Q: What does DFT (r2SCAN) give for Ta<sub>3</sub>SiGe<sub>4</sub> [P-43m, #215]?
A: The electronic density of states near the Fermi level (within about 0.2 eV) is 0.674 states/eV per atom.

Task: estimate the DFT (PBE) result for Cd<sub>2</sub>SSe [P4/mmm, #123] (at 4 GPa).
Answer: electronic density of states near the Fermi level (within about 0.2 eV) 0.077 states/eV per atom

Experimentally, unstrained CrLaGe3 (hexagonal perovskite, P63/mmc) has an ordered moment of 1.4 μB (for Cr, 5 K, neutron powder diffraction).
Q: What does DFT (PBEsol) give for CrLaGe<sub>3</sub> [P6<sub>3</sub>/mmc, #194] (+3% uniaxial strain along [11-20], other dimensions held)?
A: The electronic density of states near the Fermi level (within about 0.2 eV) is 0.414 states/eV per atom, the spin polarization around the Fermi energy is -28.41 % and the maximum site-projected spin moment is 1.554 μ_B.

Q: What does DFT (PBE) give for Ni<sub>3</sub>RuSi<sub>2</sub> [P-3m1, #164] (remark: doubtful: the average over energy may be far from the value at the Fermi level itself, and can even change the other way)?
A: The electronic density of states near the Fermi level (within about 0.2 eV) is 0.587 states/eV per atom.

Q: What does r²SCAN+rVV10 give for Pd<sub>4</sub>GeSi<sub>3</sub> [Pm, #6]?
A: The electronic density of states near the Fermi level (within about 0.2 eV) is 0.264 states/eV per atom.

Task: estimate the WC result for AlZnMn<sub>6</sub>C<sub>2</sub> [P4/mmm, #123].
Answer: electronic density of states near the Fermi level (within about 0.2 eV) 0.809 states/eV per atom, spin polarization around the Fermi energy -39.14 % and maximum site-projected spin moment 2.107 μ_B

Task: estimate the DFT (r2SCAN) result for NiFe<sub>3</sub>B<sub>4</sub> [Imm2, #44].
Answer: electronic density of states near the Fermi level (within about 0.2 eV) 0.456 states/eV per atom, spin polarization around the Fermi energy -0.44 % and maximum site-projected spin moment 2.096 μ_B

Q: What does rSCAN give for NbTaN<sub>2</sub> [P3m1, #156]?
A: The electronic density of states near the Fermi level (within about 0.2 eV) is 0.231 states/eV per atom.

Q: What does PBE+D3(BJ) give for GaSbP<sub>2</sub> [P3m1, #156] (on the lattice of GaAlP2)?
A: The electronic density of states near the Fermi level (within about 0.2 eV) is 0.416 states/eV per atom.

Q: What does TPSS give for VTaSe<sub>5</sub> [I4mm, #107]?
A: The electronic density of states near the Fermi level (within about 0.2 eV) is 0.650 states/eV per atom.

Q: What does r²SCAN+D3(BJ) give for Sn5ZnP2BiAs [Amm2]?
A: The electronic density of states near the Fermi level (within about 0.2 eV) is 0.399 states/eV per atom.

Q: What does MS2 give for Ge<sub>2</sub>V<sub>3</sub>C<sub>3</sub>Sn<sub>2</sub> [P3m1, #156]?
A: The electronic density of states near the Fermi level (within about 0.2 eV) is 0.560 states/eV per atom, the spin polarization around the Fermi energy is 18.26 % and the maximum site-projected spin moment is 1.865 μ_B.

Q: What does DFT (PBE) give for CuO [P4<sub>2</sub>/mmc, #131] (+4.5% shear strain between [110] and [001])?
A: The electronic density of states near the Fermi level (within about 0.2 eV) is 0.561 states/eV per atom, the ⟨v<sub>F</sub>⟩ is 2.916 10⁵ m/s, the strain energy per atom is 0.950 meV atom⁻¹ and the stress in shear is 0.627 GPa.

Task: estimate the DFT (PBE) result for Bi<sub>2</sub>AlGa [R3m, #160] (remark: doubtful).
Answer: electronic density of states near the Fermi level (within about 0.2 eV) 0.039 states/eV per atom

Q: What does DFT (PBE) give for ZrFe2C [Fm-3m] (remark: doubtful)?
A: The electronic density of states near the Fermi level (within about 0.2 eV) is 0.095 states/eV per atom.

Task: estimate the DFT (PBE) result for an ultrathin sheet of TaHfSe<sub>2</sub>Te<sub>2</sub> (on the lattice of HfVSe2Te2).
Answer: electronic density of states near the Fermi level (within about 0.2 eV) 0.458 states/eV per atom

Q: What does rev-vdW-DF2 give for Hf<sub>3</sub>S<sub>3</sub>Te<sub>2</sub>Se [P31m, #157] (+1% uniaxial strain along [11-20]) (remark: doubtful)?
A: The electronic density of states near the Fermi level (within about 0.2 eV) is 0.075 states/eV per atom.

Task: estimate the DFT (PBEsol) result for CrTiSr<sub>2</sub>Te<sub>6</sub> [P-3m1, #164].
Answer: electronic density of states near the Fermi level (within about 0.2 eV) 0.577 states/eV per atom, spin polarization around the Fermi energy 10.92 % and maximum site-projected spin moment 2.647 μ_B

Q: What does DFT (r2SCAN) give for PbLi<sub>2</sub>RbSe<sub>4</sub> [I4mm, #107] (remark: doubtful)?
A: The electronic density of states near the Fermi level (within about 0.2 eV) is 0.204 states/eV per atom.

Q: What does DFT (PBE) give for Ni<sub>4</sub>CeSi [Cmmm, #65] (+0.75% biaxial strain in the (001) plane) (remark: doubtful)?
A: The electronic density of states near the Fermi level (within about 0.2 eV) is 1.058 states/eV per atom.

Task: estimate the optB86b-vdW result for VTiTa<sub>2</sub>C<sub>4</sub> [C2/m, #12] (-2.4% uniaxial strain along [010]).
Answer: electronic density of states near the Fermi level (within about 0.2 eV) 0.402 states/eV per atom

Q: What does DFT (PBEsol) give for Ti<sub>3</sub>SeS<sub>2</sub> [P-6m2, #187] (-1% uniaxial strain along [0001]) (remark: doubtful)?
A: The electronic density of states near the Fermi level (within about 0.2 eV) is 0.236 states/eV per atom.

Task: estimate the DFT (PBE) result for rock-salt ScN [Fm-3m, #225] (on the lattice of HfN).
Answer: electronic density of states near the Fermi level (within about 0.2 eV) 0.021 states/eV per atom, Hill shear modulus 149.3 GPa, E<sub>Hill</sub> 354.4 GPa, C<sub>11</sub> 359.2 GPa, C<sub>12</sub> 103.4 GPa and C<sub>44</sub> 165.6 GPa

Q: What does DFT (r2SCAN) give for Fe<sub>2</sub>LaGe<sub>2</sub> [I4/mmm, #139]?
A: The electronic density of states near the Fermi level (within about 0.2 eV) is 0.659 states/eV per atom.